Formula & Symmetry & Case & Method & Remark & Result & experiment \\
\hline
Ba$_{3}$ZnNb$_{2}$O$_{9}$ & P$\bar{3}$m1, trigonal & - & r²SCAN & - & modulus of elasticity in shear 72 GPa; Young modulus 185 GPa & - \\
Ti$_{3}$GeN$_{2}$ & P6$_{3}$/mmc, hexagonal & (10$\bar{1}$0) surface & r²SCAN & - & surface formation energy 1.60 J m-2 & - \\
AuZnAl & Fddd, orthorhombic & (311) surface & r²SCAN & - & surface formation energy 1.18 J m-2 & - \\
CsAuSnSe$_{3}$ & C2/m, monoclinic & - & HSE06 & - & theoretical minimum direct energy gap 1.91 eV; theoretical E$_{gap}$ with SO coupling 1.82 eV & - \\
LiAlO2 & P41212 & - & r²SCAN & - & magnetic moment per atom 0.00 μ_B/atom & - \\
α-B$_{6}$O & - & - & r²SCAN & - & bulk modulus B 237 GPa & bulk modulus 230 GPa (polycrystal) \\
HgAl$_{2}$S$_{4}$ & I$\bar{4}$, tetragonal & (101) surface & r²SCAN & may be polar & surface formation energy 0.52 J m-2 & - \\
Ti$_{3}$SiC$_{2}$ & P6$_{3}$/mmc, hexagonal & - & r²SCAN & - & modulus of elasticity in shear 148 GPa; Young modulus 354 GPa & shear modulus 139 GPa, Young's modulus 343 GPa (300 K, resonant ultrasound spectroscopy) \\
AlGeO$_{3}$ & P$\bar{3}$1m, trigonal & (0001) surface & band alignment in G0W0 (on r2SCAN's bands) & - & IP (G0W0) 8.03 eV; G0W0 electron affinity of the most stable surface 1.69 eV & - \\
Pb$_{8}$Ti$_{7}$NbO$_{24}$ & Pm$\bar{3}$m, cubic & - & HSE06 & - & enthalpy of formation -2.29 eV/atom & - \\
ordered ZrGe$_{0.25}$Si$_{1.75}$ & P$\bar{1}$, triclinic & - & r²SCAN & - & bulk modulus B 129 GPa & - \\
La2Al2Ge & Cmcm & - & r2SCAN+rVV10 & - & volume per atom 25.6 Å3/atom & - \\
CaCuF4 & I4/mcm & - & r2SCAN+U & - & crystallographic density D$_{x}$ 4.00 g/cm³; decomposition energy (negative if stable) -13 meV atom⁻¹ & - \\
Ca3VN3 & Cmcm & - & r2SCANh & - & enthalpy of formation -1.28 eV/atom & - \\
Bi3AsTe6 & Pm & no spin & r²SCAN & - & crystallographic density D$_{x}$ 6.98 g/cm³; cohesive energy (E$_{coh}$) 2.51 eV/atom & - \\
Sc$_{3}$PdAl$_{3}$Ge$_{2}$ & P$\bar{6}$2m, hexagonal & - & r2SCAN+rVV10 & - & magnetic moment per atom 0.00 μ_B/atom & - \\